We ran DFT-PBEsol on Ni$_{3}$GaC (space group Pm$\bar{3}$m, cubic) and found that its mass density is 8.214 g/cm³, its mean distance to the closest neighbouring atom is 2.022 Å, its cell parameter a is 3.735 Å and its mean distance d$_{avg}$ of the 2 nearest atoms from the Ni site is 1.868 Å.

When VAu4 (space group I4/m) (+2.4% biaxial strain in the (110) plane, other dimensions held) is calculated with DFT-PBE (remark: doubtful), the strain-induced change in total energy is 16.53 meV per atom.

When indium fluoride (InF$_{3}$) (space group R$\bar{3}$c, rhombohedral) is calculated with DFT-r2SCAN, the polycrystalline shear modulus in the Voigt-Reuss-Hill approximation is 22.44 GPa, the VRH Young's modulus is 51.48 GPa, the elastic stiffness coefficient c$_{11}$ is 44.08 GPa, the elastic stiffness coefficient c$_{12}$ is -3.70 GPa, the elastic stiffness coefficient c$_{13}$ is 27.09 GPa and the elastic stiffness coefficient c$_{33}$ is 77.06 GPa.

When CuCo$_{6}$ (space group Cmcm, orthorhombic) is calculated with MS2, the total magnetic moment per atom is 1.53 μB/atom.

When C15 NbCr$_{2}$ (biaxially strained by +2% in the (111) plane, cell otherwise fixed) is calculated with LDA (VWN), the average DOS within approximately ±0.2 eV of the Fermi level is 1.157 states/eV per atom.

We ran PBE+D3(BJ) on TaWSe$_{2}$Te$_{2}$ (space group P3m1, trigonal) ((0001) in-plane biaxial strain of +1.5%) and found that its strain-induced change in total energy is 3.317 meV per atom and its average in-plane stress (tensile positive) is 1.952 GPa.

When LaYGa$_{2}$O$_{6}$ (space group P4/mmm, tetragonal) (P = 3 GPa) is calculated with DFT-PBE (remark: doubtful), the hole eff. mass (directional harmonic avg.) is 0.876 m0.

When Co4TiAl3 (space group Im-3m) is calculated with PET-OMat-S (machine-learned potential), the V/N is 12.0 Å^3/atom.

When CdAs2O6 (space group P-31m) (on the lattice of MnAs2O6) is calculated with DFT-PBE, the bulk modulus K is 177 GPa.

We ran AM05 on thallium indium disulfide-III (remark: doubtful: it includes the strain energy of another functional's geometry) and found that its formation energy is -0.48 eV/atom.

When TaNb$_{3}$VN$_{5}$ (space group Cm, monoclinic) (biaxially strained by -3.6% in the (001) plane, cell otherwise fixed) is calculated with PET-OMat-S (machine-learned potential), the strain-induced change in total energy is 75.43 meV per atom and the average in-plane stress (tensile positive) is -34.59 GPa.

When half-Heusler HfPdSn is calculated with DFT-PBEsol (remark: doubtful), the static relative permittivity is 22.8.

When WVO$_{4}$ (space group Pmma, orthorhombic) (under uniaxial strain of -0.5% in the [100] direction) is calculated with DFT-PBE, the cell parameter a is 5.779 Å, the unit cell dimension b is 3.941 Å, the lattice parameter c is 9.191 Å, the mass density is 4.740 g/cm³, the mean distance to the closest neighbouring atom is 1.871 Å and the shortest W–neighbor distance in the first coordination shell is 1.882 Å.

We ran PW91 on an isolated sheet of MnFeTe$_{2}$ (+2% in-plane uniaxial strain perpendicular to the shortest lattice vector, other dimensions fixed) and found that its total magnetic moment per atom is 0.95 μB/atom.

We ran PBE0@PBE on BaAlGeH (space group P3m1, trigonal) (under uniaxial strain of -2.25% in the [0001] direction) and found that its calculated direct gap E$_{g}$,dir is 2.145 eV.

We ran DFT (LDA) on Hf$_{3}$GeO$_{8}$ (space group P2/m, monoclinic) (P = 3 GPa) and found that its calculated E$_{g}$ is 2.34 eV.

We ran PET-OMat-S (machine-learned potential) on MgZnPI (space group P3m1) (+1.6% biaxial strain in the (0001) plane, other dimensions held) (remark: without LO-TO splitting) and found that its top zone-centre optical mode is 346 cm^-1.

When Fe$_{3}$PtNi$_{2}$ (space group C2/m, monoclinic) ((001) in-plane biaxial strain of +2%) is calculated with DFT-PBE, the cell parameter a is 8.382 Å, the unit cell dimension b is 3.715 Å, the lattice parameter c is 5.134 Å, the mass density is 10.65 g/cm³, the mean distance to the closest neighbouring atom is 2.519 Å and the shortest Fe–neighbor distance in the first coordination shell is 2.499 Å.

Measurements on unstrained Hf (hcp, P63/mmc) find a band gap of 0 eV (a metal, no gap). We ran DFT-PBEsol on hcp hafnium (under uniaxial strain of +1% in the [11$\bar{2}$0] direction) and found that its calculated E$_{g}$ is 0.00 eV.

We ran GLLB-SC on SnSi$_{5}$ (space group Imm2, orthorhombic) (remark: doubtful) and found that its conduction-band effective mass is 0.26 m0.

When Cs$_{2}$AuInI$_{6}$ (space group P4/mmm, tetragonal) is calculated with DFT-r2SCAN, the average DOS within approximately ±0.2 eV of the Fermi level is 0.108 states/eV per atom.

When CeRuSi (P4/nmm) is measured, the volume is 20.24 Å³/atom (diffraction). When CeRuSi (space group P4/nmm, tetragonal) is calculated with DFT-PBEsol, the V/N is 19.2 Å^3/atom.

We ran DFT-PBE on ordered Cd$_{0.5}$Zn$_{0.5}$O (space group R3m, rhombohedral) and found that its V/N is 14.6 Å^3/atom.

When Ga$_{2}$AlBN$_{4}$ (space group Pm, monoclinic) is calculated with DFT-PBEsol, the conduction-band effective mass is 0.31 m0.

When GaB$_{4}$N$_{5}$ (space group R3m, rhombohedral) ((10$\bar{1}$0) in-plane biaxial strain of +2%) is calculated with GFN1-xTB (tight binding), the calculated direct gap E$_{g}$,dir is 0.271 eV.

In experiments on unstrained PbV2O6 (Pnma), the band gap is 2.6 eV. We ran DFT-HSE06 on lead metavanadate (PbV$_{2}$O$_{6}$) (space group C2/m, monoclinic) ((001) in-plane biaxial strain of +0.5%) and found that its calculated E$_{g}$ is 3.31 eV.

When SnSi3O8 (space group P-4m2) (at 6 GPa) is calculated with rigid-ion Morse (force field), the V/N is 18.7 Å^3/atom.

We ran MACE-MPA-0 (machine-learned potential) on Zn7CdS8 (space group P3m1) and found that its V/N is 21.0 Å^3/atom.

When Li$_{2}$TaNbO$_{6}$ (space group R3, rhombohedral) is calculated with DFT-PBE, the calculated direct gap E$_{g}$,dir is 3.503 eV.

In experiments on Au3Cd (P4/mmm), the volume is 17.46 Å³/atom (diffraction). We ran PET-OMAD-S (machine-learned potential) on Au$_{3}$Cd (space group Fm$\bar{3}$m, cubic) and found that its V/N is 17.5 Å^3/atom.

We ran DFT-PBEsol on SrAl$_{2}$NbO$_{6}$ (space group I$\bar{4}$2m, tetragonal) and found that its V/N is 9.9 Å^3/atom.

We ran DFT-PBE on orthorhombic CrVO4 (space group Cmcm) (-0.5% uniaxial strain along [001]) and found that its d$_{max}$ from O to its first coordination shell is 2.010 Å and its mean strain normal to the load axis is 0.098 %.